Simulation summary

We ran HSE06@PBE on Al6As2PSb3 (P31m, trigonal) and found that its calculated band gap is 0.86 eV. We ran LDA on the (11-20) facet of gallium aluminum oxide GaAlO3 (R3c, rhombohedral) (7.3 Å slab) and found that its calculated band gap is 2.20 eV. Measurements on GaAlO3 (alloy, R-3c) find a band gap of 6.45 eV (film, XPS energy-loss onset). When ordered In0.5Al0.375Ga0.125N (Pm, monoclinic) is calculated with LDA, the calculated band gap is 1.05 eV. We ran HSE06@PBE on Tl3Ga3Se5Te (Cm, monoclinic) and found that its calculated band gap is 0.68 eV.